First-principles data

Task: estimate the HISS result for CrLiGe$_{2}$O$_{6}$ in C2/c.
Answer: max. atomic spin moment m$_{s}$ 2.565 μ_B
As measured, CrLiGe2O6 (P21/c) has an ordered moment of 2.33 μB (for Cr).

Q: What does DFT-PBEsol give for Ag$_{4}$SbAs$_{3}$Se$_{4}$ in Pm?
A: The average volume per atom is 26 A^3/atom.

Q: What does DFT (r2SCAN) give for CuSrGe in P2$_{1}$3?
A: The a-axis lattice constant is 6.524 angstrom.

Q: What does HISS give for PdK$_{2}$S$_{2}$ (100) in Pbam (6.8 Å film)?
A: The EA is 1.0 eV.

Task: estimate the DFT (r2SCAN) result for TiBaP$_{2}$O$_{8}$ in P$\bar{3}$ (remark: doubtful).
Answer: electron effective mass 3.75 m_e

Q: What does HISS give for the neutral $\mathrm{Pt_{Y}}$ defect (site 2 of 2) in Pt$_{12}$TaY$_{3}$ in P4/mmm (32-atom cell)?
A: The density of states within about 0.4 eV of the Fermi energy is 0.456 states/eV per atom.

Task: estimate the DFT-PBEsol result for SnAlS$_{2}$ in R$\bar{3}$m.
Answer: formation energy from the elements -0.8 eV per atom

Q: What does DFT (r2SCAN) give for PdRb$_{2}$H$_{2}$ in I4/mmm?
A: The average volume per atom is 24 A^3/atom.

Task: estimate the SOGGA result for the (100) surface of Sc3CAs in Cmcm (3.5 Å film).
Answer: density of states within about 0.2 eV of the Fermi energy 1.197 states/eV per atom

Task: estimate the DFT-PBEsol result for the (010) surface of In2AlSb3 in Cm (8.6 Å film).
Answer: density of states within about 0.2 eV of the Fermi energy 0.426 states/eV per atom

Q: What does DFT (r2SCAN) give for the $\mathrm{Se_{O}}$ defect in rutile vanadium dioxide in P4$_{2}$/mnm (25% Se)?
A: The density of states within about 0.4 eV of the Fermi energy is 0.423 states/eV per atom, the spin polarization around the Fermi energy is 80.98 %, the net spin magnetic moment per cell is 2.016 μ_B and the max. atomic spin moment m$_{s}$ is 1.101 μ_B.

Q: What does DFT (r2SCAN) give for the $\mathrm{As_{Te}}$ defect (site 3 of 3) in ordered PbSe$_{0.5}$Te$_{0.5}$ in Pm (1 in 6) (remark: doubtful: the cells may differ in a second way, such as a distortion that only some of them made, so their differences needn't come from the stated change)?
A: The average bond length at the dopant site (6 nearest neighbors) is 3.011 angstrom and the relative change in volume per atom is -3.532 %.